Comparing methods with experiment: bulk modulus

UCo2 (Fd-3m): measured: 157.5 GPa | calculated: GGA-PBEsol 222 GPa
cubic BaFeO3 (Pm-3m): measured: 120 GPa (powder X-ray diffraction in a diamond-anvil cell to 50 GPa) | calculated: r2SCAN meta-GGA 162 GPa; r2SCAN+U 149 GPa; PET-OMat-S (machine-learned potential) 118.5 GPa; GGA-PBEsol 155.5 GPa
CaC6 (R-3m): measured: 119 GPa (rhombohedral, 300 K, synchrotron x-ray diffraction in diamond-anvil cell) | calculated: r2SCAN+rVV10 173 GPa; r2SCAN meta-GGA 170 GPa
CaGeO3 (P-1): measured: 82 GPa (wollastonite) | calculated: r2SCAN meta-GGA 74 GPa
hcp Cd (P63/mmc): measured: 44.8 GPa (isothermal, piston-cylinder compression) | calculated: GGA-PBEsol 57.11 GPa; GGA-PBE 41.5 GPa; DFT-LDA 68.2 GPa; r2SCAN meta-GGA 47.6 GPa; HSE06 hybrid DFT 48.6 GPa
orthorhombic CaF2: measured: 74.5 GPa (PbCl2 type); 74 GPa (α-PbCl2 type, high-pressure phase, zero-pressure value from equation of state, bulk material) | calculated: GGA-PBEsol 79.85 GPa; r2SCAN meta-GGA 85 GPa; AFQMC on the volume (with the RPA's size correction) 81 GPa; DFT-LDA 103.5 GPa; r2SCAN+rVV10 92 GPa
β-Si3N4: measured: 225 GPa (β, ceramic, sintered with 2 wt% Al2O3 and 6 wt% Y2O3, over 99.5% dense); 220 GPa (β, ceramic, isotropic polycrystal); 259 GPa (single crystal, from elastic constants measured by Brillouin scattering) | calculated: HSE06 hybrid DFT 257 GPa; PET-MAD-S 1.6 (machine-learned potential) 236.9 GPa; r2SCAN meta-GGA 255 GPa; GGA-PBE 233.7 GPa; GGA-PBEsol 242.2 GPa
post-perovskite MgSiO3: measured: 205.4 GPa (post-perovskite, zero-pressure value from equation-of-state fit to high-pressure data, laser-heated diamond anvil cell) | calculated: GGA-PBEsol 213.4 GPa; r2SCAN meta-GGA 225 GPa; PET-OMAD-S (machine-learned potential) 210.5 GPa; rigid-ion Morse (force field) 215.9 GPa; SevenNet-0 (machine-learned potential) 121 GPa
TlSe-type TlInTe2: measured: 19.4 GPa (tetragonal TlSe-type (B37), powder, high-pressure synchrotron XRD) | calculated: GGA-PBE 19.31 GPa; the RPA on the bulk modulus (on r2SCAN's orbitals) 26 GPa; r2SCAN meta-GGA 23 GPa; GGA-PBEsol 26.91 GPa; DFT-LDA 32.12 GPa
rock-salt LaBi: measured: 52 GPa (rock salt (B1), powder, high-pressure synchrotron XRD) | calculated: GGA-PBE 47.77 GPa; the RPA on the bulk modulus (on r2SCAN's orbitals) 56 GPa; PET-OMat-S (machine-learned potential) 46.4 GPa; GGA-PBEsol 53 GPa; r2SCAN meta-GGA 51 GPa
EuH2 (Pnma): measured: 39.9 GPa (powder, compression in helium) | calculated: r2SCAN meta-GGA 44.9 GPa
ZrO2 (Pbca): measured: 220 GPa (orthorhombic-I, powder, isothermal, high-pressure phase, extrapolated to zero pressure, K' assumed 5, diamond anvil cell XRD); 290 GPa (OI) | calculated: GGA-PBEsol 177.9 GPa; r2SCAN meta-GGA 181 GPa; MACE-MPA-0 (machine-learned potential) 161 GPa